HgI (I4/mmm), at 2 GPa by HSE06+D3 -> lattice constant a 4.751 Å, lattice constant c 11.66 Å, density 8.268 g/cm³, mean distance to the nearest neighbour 2.688 Å, shortest distance from Hg to its first shell of neighbours 2.616 Å, longest distance from Hg to its first shell of neighbours 2.760 Å [experiment: HgI (D3_1 type, I4/mmm) at ambient pressure: a = 4.933, c = 11.633 Å; HgI (tetragonal, I4/mmm) at ambient pressure: density = 7.7 g/cm³]
Na2H11PO8 (Pmn21, no. 31), +1.5% axial strain in the [100] direction by r2SCAN+D3(BJ) -> lattice constant a 7.168 Å, lattice constant b 6.367 Å, lattice constant c 8.960 Å, density 1.754 g/cm³, mean distance to the nearest neighbour 1.216 Å, shortest distance from H to its first shell of neighbours 0.976 Å [experiment: Na2H11PO8 (Pmn21): a = 7.17, b = 6.36, c = 9.07 Å (diffraction, on the paper's own axes)]
H3GaNF3 (Aem2, no. 39), +2.25% biaxial strain parallel to (010) by r2SCAN -> lattice constant a 5.578 Å, lattice constant b 5.367 Å, lattice constant c 9.838 Å, density 3.241 g/cm³, mean distance to the nearest neighbour 1.462 Å, shortest distance from F to its first shell of neighbours 1.857 Å [experiment: H3GaNF3 (Aem2): a = 5.446, b = 5.446, c = 9.866 Å (diffraction, on the paper's own axes)]
ordered GaTe0.5S0.5 (P63mc, no. 186) by HSE06+D3 -> lattice constant a 3.838 Å, lattice constant c 16.55 Å, density 4.705 g/cm³, mean distance to the nearest neighbour 2.467 Å
LiNi2IO6 (R3, no. 146) by HSE06 -> lattice constant a 5.097 Å, lattice constant c 14.02 Å, density 5.485 g/cm³, mean distance to the nearest neighbour 1.916 Å
Mn3Zn11 (Immm, no. 71), -1% biaxial strain parallel to (001) by PBEsol -> lattice constant a 2.629 Å, lattice constant b 11.53 Å, lattice constant c 12.70 Å, density 7.629 g/cm³, mean distance to the nearest neighbour 2.510 Å, shortest distance from Zn to its first shell of neighbours 2.434 Å
Cu2HgSnS3Se (Cm) by r2SCAN -> lattice constant a 7.999 Å, lattice constant b 8.000 Å, lattice constant c 6.810 Å, density 5.826 g/cm³, mean distance to the nearest neighbour 2.370 Å, β of the conventional cell 125.6 °
Mn2PdNiSb2 (R3m) by PBEsol -> lattice constant a 4.210 Å, lattice constant c 20.82 Å, density 8.085 g/cm³, mean distance to the nearest neighbour 2.534 Å, shortest distance from Pd to its first shell of neighbours 2.607 Å, longest distance from Pd to its first shell of neighbours 2.681 Å
SnIn4Te7 (P-3m1) by r2SCAN+rVV10 -> lattice constant a 4.284 Å, lattice constant c 23.79 Å, density 6.460 g/cm³, mean distance to the nearest neighbour 2.955 Å
Ru3CuGa4 (R-3m) by r2SCAN -> lattice constant a 4.240 Å, lattice constant c 20.68 Å, density 9.991 g/cm³, mean distance to the nearest neighbour 2.552 Å, shortest distance from Ga to its first shell of neighbours 2.528 Å, longest distance from Ga to its first shell of neighbours 2.986 Å
Sc3As2Se (P63/mmc, no. 194) by r2SCAN -> lattice constant a 3.868 Å, lattice constant c 19.15 Å, density 4.867 g/cm³, mean distance to the nearest neighbour 2.706 Å, shortest distance from Se to its first shell of neighbours 2.839 Å, longest distance from Se to its first shell of neighbours 2.839 Å
CaAuSb (P63mc, no. 186) by r2SCAN -> lattice constant a 4.649 Å, lattice constant c 8.097 Å, density 7.862 g/cm³, mean distance to the nearest neighbour 2.878 Å, shortest distance from Au to its first shell of neighbours 2.716 Å, longest distance from Au to its first shell of neighbours 3.535 Å